## rhombohedral HfAlS₂ [R3̄m, no. 166]
DFT-r2SCAN results
bulk elastic modulus: 37 GPa

## monoclinic sulphur [P2₁/c, no. 14], P = 2 GPa
HSE06+D3(BJ) results
theoretical bandgap energy: 3.10 eV
expt.: S (orthorhombic, Fddd) at ambient pressure: band gap 2.6 eV

## rhombohedral GeSi₇C₂ [R3m, no. 160], biaxial ε∥ = -1%, (112̄0) plane
DFT-PBEsol results
atomic volume: 16.0 A^3/atom

## tetragonal Mn₂Co₃Pt₂Ni [I4̄m2, no. 119]
DFT-r2SCAN results
remark: doubtful
E_form: -0.24 eV per atom

## monoclinic C₅FeO₅ [C2/c, no. 15], P = 3 GPa
rVV10 results
wavenumber of the lowest-lying optical phonon at the Brillouin zone centre (negative if imaginary): 45.89 cm^-1

## CsYbO2 [R-3m]
MACE-MPA-0 (machine-learned potential) results
remark: doubtful: it relaxed to a cell whose proportions differ from the given one's by over 8%
single-crystal elastic constant C44: 17.01 GPa
Poisson's ratio (Hill): 0.305
polycrystalline longitudinal elastic wave velocity vl: 3.432 km s⁻¹
polycrystalline shear wave velocity: 1.818 km s⁻¹
Debye temperature (elastic): 225.5 K

## cubic NiLu₂S₄ [Fd3̄m, no. 227]
MS-PBEl results
remark: not the ground state
density of states within about 0.4 eV of the Fermi energy: 0.478 states/eV per atom
spin polarization near the Fermi level: -96.25 %
maximum site-projected spin moment: 1.431 μB

## perovskite thallium manganese fluoride, +2% axial strain along [001] at fixed cross-section
AM05 results
net spin moment: 0.00 Bohr magnetons per atom

## monoclinic C₁₂H₄Br₄O₂ [P2₁/c, no. 14]
rVV10 results
atomic volume: 14.3 A^3/atom
expt.: volume 14.55 Å³/atom (100 K, diffraction)

## orthorhombic carbon diselenide [Cmce, no. 64]
r2SCAN+rVV10 results
remark: doubtful
cell parameter along the c axis: 8.993 angstrom

## Hf3Co [Cmcm]
DFT-r2SCAN results
density of states within about 0.2 eV of the Fermi energy: 1.173 states/eV per atom

## tetragonal ScNbCu₄Ga₂ [P4/mmm, no. 123]
PBEsol+DMFT results
largest local d moment surviving at long times in the paramagnet: 0.634 μB
maximum instantaneous local moment of a d shell: 1.857 μB
mass enhancement factor: 1.391

## tetragonal Ru₂CoAl₃ [P4/mmm, no. 123]
DFT-r2SCAN results
density of states within about 0.2 eV of the Fermi energy: 0.617 states/eV per atom
Voigt–Reuss–Hill shear modulus: 122.4 GPa
aggregate Young's modulus Y (VRH): 307.7 GPa
single-crystal elastic constant C11: 341.0 GPa
single-crystal elastic constant C12: 139.0 GPa
single-crystal elastic constant C13: 145.7 GPa

## Co3Sn4 [R-3m]
DFT-r2SCAN results
remark: without LO-TO splitting
highest optical phonon frequency at Γ: 196 cm^-1

## orthorhombic Ba₃SrGe₂O₈ [Amm2, no. 38], strained +1.5% in shear between [100] and [010]
DFT-r2SCAN results
remark: doubtful
harmonic average of the effective mass of holes over crystal directions: 1.899 m₀

## rhombohedral PtAu₂AgIn₂ [R3m, no. 160]
PET-OMat-S (machine-learned potential) results
remark: without LO-TO splitting
highest optical phonon frequency at Γ: 144 cm^-1

## SrCaIn2Al2Te8 [P422]
mBJ results
electron effective mass m*: 0.25 m₀

## TiVMo2N4 [P3m1]
DFT-PBEsol results
density of states within about 0.2 eV of the Fermi energy: 0.444 states/eV per atom

## HfTaSi3C5 [Cm]
SevenNet-l3i5 (machine-learned potential) results
wavenumber of the lowest-lying optical phonon at the Brillouin zone centre (negative if imaginary): 78.23 cm^-1

## CsMg3ZnPAs2 [Pmm2]
DFT-PBEsol results
theoretical bandgap energy: 0.98 eV

## tetragonal YAg₂Ga₂ [I4/mmm, no. 139], P = 7.5 GPa
DFT-HSE06 results
density of states within about 0.2 eV of the Fermi energy: 0.374 states/eV per atom

## hexagonal Hf₄N₂AsS [P6̄m2, no. 187]
DFT (LDA) results
density of states within about 0.2 eV of the Fermi energy: 0.345 states/eV per atom

## rhombohedral Co₄CuAl₃ [R3̄m, no. 166]
DFT-PBEsol results
density of states within about 0.2 eV of the Fermi energy: 0.698 states/eV per atom

## V11Ir [Immm]
r2SCAN+rVV10 results
density of states within about 0.4 eV of the Fermi energy: 1.186 states/eV per atom